Computed values

orthorhombic Li3Ag3Sn2 in Pmm2 (-4.5% biaxial strain in the (001) plane) was studied in r²SCAN, where its computed band gap equals 0.00 eV.
Within HSE06@PBE, monoclinic ordered Ge0.25Si0.75O2 in C2/m (+1% biaxial strain in the (100) plane, other dimensions held) is found to have a computed band gap of 5.23 eV.
monoclinic ordered In0.75Ga0.25P in Pm was studied in DFT-LDA, where its computed band gap equals 0.57 eV. Measurements on In0.75Ga0.25P (P63mc) find a band gap of 1.6 eV (nanostructure, 10 K, photoluminescence assigned to band-to-band emission).
Ca2WMoO8 in C2 was studied in PBE0@PBE, where its computed band gap equals 5.80 eV.
ZrTiO4 in I-4m2 was studied in GW (G0W0 from PBE), where its computed band gap equals 3.75 eV. In experiments on ZrTiO4 (alloy, Pbcn), the band gap is 3.65 eV (diffuse reflectance at room temperature).
La2NiSiTe6 in P4/mmm was studied in GGA-PBE, where its computed band gap equals 0.00 eV.
Within mBJ, tetragonal MgLaLuO4 in I4mm is found to have a computed band gap of 4.32 eV.
monoclinic SnPbGeSi3N8 in Pm (+2% biaxial strain in the (001) plane) was studied in HSE06@PBE, where its computed band gap equals 2.29 eV.
monoclinic Ga3Al4PAs6 in Cm (-2% biaxial strain in the (100) plane) was studied in AM05, where its computed band gap equals 1.29 eV.
A sheet of HfZrS2Se2 was studied in PBE0@PBE, where its computed band gap equals 2.25 eV.
Within HSE, trigonal Ca2PbF6 in P-3m1 is found to have a computed band gap of 6.23 eV.
rhombohedral ordered HgS0.6Se0.4 in R3m was studied in WC, where its computed band gap equals 0.00 eV.
Within DFT-LDA, alpha-AgAlO2 is found to have a computed band gap of 1.04 eV. Experiment gives it a band gap of 3.2 eV (3-layer polytype, powder, diffuse reflectance).
orthorhombic SnSi2O6 in C222 was studied in HSE06@PBE, where its computed band gap equals 5.15 eV.
orthorhombic CuZnAlSb2 in Pmmm was studied in GGA-PBE, where its computed band gap equals 0.00 eV.
rutile HfO2 was studied in DFT-LDA, where its computed band gap equals 3.75 eV. In the lab, HfO2 (amorphous) shows a band gap of 5.7 eV (electron energy loss spectroscopy).
Within rev-vdW-DF2, tetragonal Cs2CaSnBr6 in P4/mmm (at 1 GPa) is found to have a computed band gap of 1.10 eV.
trigonal ordered In0.75Ga0.25Se0.5S0.5 in P3m1 was studied in r2SCANh, where its computed band gap equals 1.61 eV.
orthorhombic Ga3Al3NAs5 in Pmm2 (+1.6% biaxial strain in the (001) plane) was studied in HSE06@PBE, where its computed band gap equals 1.08 eV.
Within WC, wurtzite AlSb in P63mc (+3% shear strain between [1-100] and [0001]) is found to have a computed band gap of 0.88 eV. In experiments on unstrained AlSb (F-43m), the band gap is 1.62 eV (300 K).
tetragonal Zr4CoAu in I422 was studied in GGA-PBE, where its computed band gap equals 0.00 eV.
NaBiO3 in R3c (on the lattice of NaNbO3) was studied in GGA-PBEsol, where its computed band gap equals 1.01 eV. In experiments on unstrained NaBiO3 (R-3), the band gap is 2.62 eV.
hunchunite (Au2Pb) (+2% biaxial strain in the (001) plane, other dimensions held) was studied in GGA-PBEsol, where its computed band gap equals 0.00 eV. Experiment gives unstrained Au2Pb (Fd-3m) a band gap of 0 eV (a metal, no gap).
monoclinic Ge2Si in C2/m (+0.5% biaxial strain in the (001) plane) was studied in GGA-PBEsol, where its computed band gap equals 0.35 eV.
orthorhombic Ti2CdPb in Pmmm (-1.5% biaxial strain in the (001) plane) was studied in WC, where its computed band gap equals 0.00 eV.
Within PBE0, tetragonal NaGaTe2 in I4/mcm (at 1 GPa) is found to have a computed band gap of 1.43 eV.
Within HSE06@PBE, a two-dimensional (2D) nanosheet of WSeTe (+1.2% biaxial strain in its plane) is found to have a computed band gap of 1.60 eV.
Within GGA-PBEsol, tetragonal SnS2 in I-42d is found to have a computed band gap of 1.81 eV. Measurements on SnS2 (hexagonal, P-3m1) find a band gap of 2.22 eV (300 K).
CaIn2P2 in P63/mmc was studied in HSE06@PBE, where its computed band gap equals 1.17 eV.
Within HSE06@PBE, monoclinic ordered Sn1.5GeSi0.5N4 in Pm (-1.5% uniaxial strain along [100]) is found to have a computed band gap of 2.01 eV.
Within PBE+D3(BJ), TlGaAlSb3 in Imm2 is found to have a computed band gap of 0.00 eV.
monoclinic Mg2Sn3O8 in C2/m was studied in HSE06@PBE, where its computed band gap equals 4.05 eV.